Calculated properties

Na2SiO3 (Cmc21), +2.4% biaxial strain in the (010) plane | GGA-PBEsol | unit cell dimension a 10.80 Å | cell length b 5.978 Å | unit cell dimension c 4.935 Å | crystallographic density D_x 2.545 g/cm³ | average nearest-neighbor distance 1.856 Å | distance from silicon to the closest atom in its first coordination shell 1.615 Å [measured: Na2SiO3 (Cmc21): a = 10.43, b = 6.02, c = 4.81 Å (diffraction, on the paper's own axes); unstrained Na2SiO3 (Cmc21): density 2.61 g/cm³ (298 K)]
CaO4SrTi (I4mm, No. 107), -1% isotropic strain within the (001) plane | rigid-ion Morse (force field) | V/N 13.0 Å^3/atom